GaInO6Y2 (R3, No. 146), under 8 GPa by LAK (remark: doubtful) => m_h* (harmonic average over directions) 2.795 m₀
C5GeSi4 (R3m, No. 160) by DFT (PBE) => static ε_r 10.7
Bi2GaInS6 (P-6m2, No. 187), +3% [0001] uniaxial strain by DFT (PBEsol) => a-axis lattice constant 4.205 Å, c-axis lattice parameter 16.02 Å, density 5.381 g cm⁻³, mean nearest-neighbor separation 2.558 Å, shortest In–neighbor distance in the first coordination shell 2.428 Å, longest In–X distance (X = first-shell neighbor) 2.666 Å
La2SSe2 (P-6m2, No. 187) by DFT (PBE) => m_h* (harmonic average over directions) 0.442 m₀
Cs2CuF6Pd (Fm-3m, No. 225) by WC => theoretical E_gap 0.00 eV
Ba2O6TiZr (Amm2, No. 38), (001) biaxial strain, ε = +3% by DFT (PBE) => theoretical E_gap 2.63 eV; vs experimental value: unstrained Ba2O6TiZr (alloy, Pm-3m): band gap = 3.3 eV (diffuse reflectance)
OTl2, 2D form by DFT (LDA) => theoretical E_gap 0.68 eV
Hf2NbMoN4 (P3m1), +1.6% biaxial strain in the (0001) plane, other dimensions held by DFT (PBE) => near-Fermi-level density of states (DOS, window half-width ≈ 0.2 eV) 0.525 states/eV per atom, strain energy 9.856 meV atom⁻¹, ⟨σ_∥⟩ (tension positive) 8.383 GPa
HfO4Ti (R-3m, No. 166) by revTPSS => theoretical E_gap 1.59 eV; vs experimental value: HfO4Ti (orthorhombic, Pbcn): optical gap = 3.42 eV (film, annealed, indirect allowed transition, XPS Hf:Ti 0.38:0.62, optical absorption)
AlMn2O6Ta (Fm-3m, No. 225), cell parameters taken from Mg2AlTaO6 by PBEsol+U => highest spin moment of any atom 4.760 Bohr magnetons
BrFe2P (R-3m, No. 166) by DFT (LDA) => mean magnitude of the group velocity on the Fermi surface 1.491 10⁵ m/s, highest spin moment of any atom 0.966 Bohr magnetons
Na4SiO4 (P-1), -3% uniaxial strain along [010] by DFT (PBE) => theoretical direct gap E_g,dir 3.345 eV
Ga4S2SeTe (P3m1, No. 156) by DFT (LDA) => bulk elastic modulus 36 GPa
HfS4Sn (P-3m1, No. 164) by hybrid DFT (HSE06) => theoretical direct gap E_g,dir 2.462 eV
CaF2-type NiSi2, under 16 GPa by GFN1-xTB (tight binding) => volume 13.2 A^3/atom; vs experimental value: NiSi2 (Fm-3m) at ambient pressure: volume = 13.17 Å³/atom (diffraction)
Ge5SSe2Te2 (Cm, No. 8), (001) biaxial strain, ε = -1.5% by DFT (PBEsol) => strain energy 2.907 meV atom⁻¹, ⟨σ_∥⟩ (tension positive) -1.260 GPa
FePd3 (I4/mmm, No. 139) by DFT (PBEsol) (remark: doubtful: it includes the strain energy of another functional's geometry) => total-energy difference E − E_Pm-3m 4.58 meV atom⁻¹
TaTiW2 (F-43m, No. 216) by DFT (LDA) (remark: doubtful: it includes the strain energy of another functional's geometry) => E_form -0.05 eV/atom
P3Sn (R-3m, No. 166), under 8 GPa by DFT (PBEsol) => volume 17.5 A^3/atom; vs experimental value: P3Sn (R-3m) at ambient pressure: volume = 20.65 Å³/atom (diffraction)
HfO8SiSn2 (Pmmm, No. 47), +2% (001) biaxial strain, out-of-plane dimension fixed by DFT (PBEsol) => conduction-band effective mass 0.25 m₀
CO8Si2Sn (Cmmm, No. 65) by DFT (PBE) (remark: doubtful) => m_h* (harmonic average over directions) 1.905 m₀
Mg3PAs (Pmm2), +1% biaxial strain in the (001) plane by PBE+D3 => strain energy 1.837 meV atom⁻¹, ⟨σ_∥⟩ (tension positive) 1.161 GPa
SnSi3C2Ge2 (Cmm2) by PET-OMAD-S (machine-learned potential) (remark: without LO-TO splitting) => ω_max(Γ) 736 cm^-1
HMnO2 (Pmn21, No. 31) by DFT (PBEsol) (remark: not the ground state) => volume 8.1 A^3/atom; vs experimental value: HMnO2 (Pnma): volume = 8.72 Å³/atom (diffraction)
MgZnO2 (P3m1), -1% biaxial strain in the (0001) plane by rigid-ion Morse (force field) => strain energy 1.197 meV atom⁻¹, ⟨σ_∥⟩ (tension positive) -1.664 GPa
O2Sc2Se (I4/mmm, No. 139) by mBJ => theoretical E_gap 2.01 eV
kesterite-type Cu2NiS4Sn, -2.25% (001) biaxial strain, out-of-plane dimension fixed by DFT (PBEsol) => mean nearest-neighbor separation 2.204 Å, shortest Cu–neighbor distance in the first coordination shell 2.221 Å, longest Cu–X distance (X = first-shell neighbor) 2.226 Å
LuO7ScSi2 (C2, No. 5), (010) biaxial strain, ε = -1.6% by DFT (PBE) => conduction-band effective mass 2.41 m₀
CuLaOSe (P4/nmm, No. 129), (001) biaxial strain, ε = +2% by DFT (PBE) => theoretical E_gap 1.44 eV; vs experimental value: unstrained CuLaOSe (ZrCuSiAs type, P4/nmm): band gap = 2.8 eV
Ge3O9RbV (P-6c2, No. 188) by PBE+U => volume 15.4 A^3/atom
OPb (P4/nmm, No. 129), cell parameters taken from SnO by PBE+D3(BJ) (remark: doubtful) => theoretical E_gap 0.29 eV; vs experimental value: unstrained OPb (α, P4/nmm): band gap = 1.96 eV (direct)
NiO6Ti2Zn (R3, No. 146), -2% [1-100] uniaxial strain by DFT (PBEsol) => magnetization M 0.20 μB per atom